Measurements on CrCl2 (Pnnm) find a formation enthalpy of -395.4 kJ/mol (orthorhombic, 298 K). optB88-vdW gives CrCl2 (chromium(II) chloride) [Pnnm, orthorhombic] a ΔE_f of -1.19 eV atom⁻¹.
In experiments on Bi2Se3 (R-3m), the formation enthalpy is -139.95 kJ/mol. PET-OMATPES (a learned potential that was trained on r2SCAN), at its own relaxed structure and not DFT's predicts that rhombohedral Bi2Se3 [R-3m] has a ΔE_f of -0.44 eV atom⁻¹.
Measurements on Sb2O5 (C2/c) find a formation enthalpy of -232 kcal/mol (298 K). MS2 gives Sb2O5 (antimony pentoxide) [C2/c, monoclinic] a ΔE_f of -1.31 eV atom⁻¹.
r2SCANh predicts that Ba3MgSb2O9 [P63/mmc] has a ΔE_f of -2.54 eV atom⁻¹.
PBE0 gives VAgCs2S4 [Fddd, orthorhombic] a ΔE_f of -1.12 eV atom⁻¹.
Experimentally, Pd3Si (Pnma) has a formation enthalpy of -253 kJ/mol, or -0.655 eV/atom (298 K). revPBE+D3 predicts that Pd3Si [Pnma, orthorhombic] has a ΔE_f of -0.67 eV atom⁻¹.
In the lab, GeS2 (P21/c) shows a formation enthalpy of -125 kJ/mol (at 298 K, by fluorine bomb calorimetry). PBE predicts that beta-germanium disulfide [P21/c, monoclinic] (remark: it relaxed far from the starting structure) has a ΔE_f of -0.34 eV atom⁻¹.
Experiment gives YH2 (Fm-3m) a formation enthalpy of -219.6 kJ/mol, or -0.7587 eV/atom (quoted from Khatamian and Manchester's Y-H assessment). MS2 predicts that δ-YH2 [Fm-3m] has a ΔE_f of -0.84 eV atom⁻¹.
In the lab, RuSb2 (Pnnm) shows a formation enthalpy of -50.39 kJ/mol (powder, high-temperature direct synthesis calorimetry). HSE06+D3 predicts that marcasite-type ruthenium diantimonide has a ΔE_f of -0.51 eV atom⁻¹.
Experimentally, Fe3C (Pnma) has a formation enthalpy of 25.1 kJ/mol, or 0.06504 eV/atom (α-cementite). BLYP predicts that cementite (iron carbide) [Pnma, orthorhombic] has a ΔE_f of 0.14 eV atom⁻¹.
Experimentally, GaF3 (R-3c) has a formation enthalpy of -1163 kJ/mol (hexagonal). r2SCAN-L gives rhombohedral gallium fluoride a ΔE_f of -2.71 eV atom⁻¹.
r2SCANh predicts that Re2P [Pnma] has a ΔE_f of -0.35 eV atom⁻¹.
PBE0 predicts that Hg3AsS4Br [P63mc] has a ΔE_f of -0.30 eV atom⁻¹.
Experiment gives RbC8 (Fddd) a formation enthalpy of -48.5 kJ/mol (from graphite and excess metal). MS2 gives RbC8 [Fddd] a ΔE_f of -0.03 eV atom⁻¹.
Measurements on EuF3 (Pnma) find a formation enthalpy of -1636 kJ/mol, or -4.238 eV/atom (298 K). HSE06 gives orthorhombic europium(III) fluoride a ΔE_f of -3.87 eV atom⁻¹.
r2SCAN+D4 predicts that delafossite copper indium oxide has a ΔE_f of -1.35 eV atom⁻¹.